Within PBEsol, GeC [Cm] is found to have a cell volume per atom of 12.2 A^3/atom.
TiVSi4 [F222] (-2% biaxial strain in the (100) plane) was studied in PBE, where its calculated band gap E_g equals 0.00 eV.
HfMoN2 [P-3m1] (+0.8% biaxial strain in the (10-10) plane) was studied in PBE, where its E(ε) − E(0) equals 2.811 meV/atom and its mean in-plane normal stress in the tension-positive convention equals 4.957 GPa.
Cd2Sn2S3Te [Pmmm] (at 2 GPa) was studied in WC, where its cell volume per atom equals 23.1 A^3/atom.
SrBaRu2O6 [P4/mmm] was studied in revPBE, where its net magnetic moment μ equals 0.36 Bohr magnetons per atom.
HfTi3N4 [Pm-3m] was studied in PBEsol, where its ρ_calc equals 7.912 g cm⁻³, its avg. NN distance r_NN equals 2.149 Å, its lattice constant a equals 4.297 Å and its ⟨d⟩ from the Hf site to its 6 NNs equals 2.149 Å.
Within PET-OMat-S (machine-learned potential), FeCoB [Amm2] (-3% uniaxial strain along [100]) is found to have an E(ε) − E(0) of 8.063 meV/atom and a tension-positive uniaxial stress of -9.777 GPa.
Within PBE+D3(BJ), Zn7S4Se3 [R3m] (remark: doubtful: it includes the strain energy of another functional's geometry) is found to have a formation energy per atom of -0.77 eV per atom.
V3MoO6 [R3] (+2.4% biaxial strain in the (0001) plane) was studied in LDA (remark: doubtful: the result may owe much to the strain of another method's geometry), where its DOS within ~0.2 eV of E_F equals 0.755 states/eV per atom, its spin polarisation in the vicinity of the Fermi level equals 58.14 % and its largest atomic spin magnetic moment equals 1.046 μB.
Within HSE06, Ge2InSbTe5 [Cm] is found to have a calculated band gap E_g of 0.00 eV.
Y2Lu5GaN8 [P4/mmm] was studied in PET-OMat-S (machine-learned potential), where its bulk elastic modulus equals 163 GPa.
Within LDA, NiSi [Pmmn] (+2.4% biaxial strain in the (010) plane) (remark: without LO-TO splitting) is found to have a highest Γ-point phonon frequency of 397 cm-1. Experiment gives NiSi (Pnma) a highest zone-centre phonon of 398 cm⁻¹ (film, Raman scattering at room temperature).
Within rSCAN, a nanosheet of MoSSe (+3% biaxial strain in its plane) (remark: doubtful) is found to have an E_vac − E_CBM of 4.41 eV.
Cr3Ge [Pm-3m] (-2.25% biaxial strain in the (111) plane) was studied in PBEsol, where its mean magnitude of the group velocity on the Fermi surface equals 2.331 10⁵ m/s, its E(ε) − E(0) equals 12.49 meV/atom and its mean in-plane normal stress in the tension-positive convention equals -7.046 GPa.
A nanosheet of GeSSe was studied in LDA, where its vacuum work function equals 5.78 eV.
K2TaNbO6 [P4mm] (+2% biaxial strain in the (001) plane) was studied in PBE, where its calculated band gap E_g equals 1.48 eV. Experiment gives unstrained KTa0.5Nb0.5O3 (alloy) a band gap of 3.6 eV.
Within PBEsol, In3NAs2 [P3m1] is found to have a DOS within ~0.2 eV of E_F of 0.131 states/eV per atom.
Within PBE0@PBE, Cd2MgSeTe2 [P3m1] (-1% biaxial strain in the (0001) plane) is found to have a calculated direct gap E_g,dir of 1.849 eV.
Within PBE, CuO2 [Cmcm] is found to have a lattice constant a of 3.008 Å, a unit cell dimension b of 10.19 Å, a lattice constant c of 3.782 Å, a ρ_calc of 5.476 g cm⁻³, an avg. NN distance r_NN of 1.970 Å and a shortest Cu nearest-neighbor distance of 1.963 Å.
Within r2SCAN, Ta2W3CN4 [P-6m2] (-2% biaxial strain in the (11-20) plane) is found to have a lattice constant a of 2.886 Å, a lattice constant c of 14.10 Å, a ρ_calc of 15.76 g cm⁻³, an avg. NN distance r_NN of 2.156 Å, a minimum distance from Ta to its nearest neighbors of 2.186 Å and a longest Ta–neighbour distance in the first coordination sphere of 2.278 Å.
Within PBE, FePt [R-3m] is found to have a DOS within ~0.2 eV of E_F of 0.757 states/eV per atom, a mean magnitude of the group velocity on the Fermi surface of 4.472 10⁵ m/s, a spin polarisation in the vicinity of the Fermi level of -50.53 % and a largest atomic spin magnetic moment of 2.914 μB. Measurements on FePt (P4/mmm) find an ordered moment of 2.8 μB (for Fe).
InGaSnO5 [P2/m] (-4.5% biaxial strain in the (001) plane) was studied in HSE06, where its calculated direct gap E_g,dir equals 3.136 eV.
La2LuAlO6 [C2/m] (+0.8% uniaxial strain along [001]) was studied in LDA, where its electron band mass equals 1.09 m_0.
Within PBE, Ti2NbTaSi4 [Pmmm] (+1.6% biaxial strain in the (010) plane) is found to have a longest Si–neighbour distance in the first coordination sphere of 2.979 Å and an ε_⊥ (normal to the (010) plane) of -1.452 %.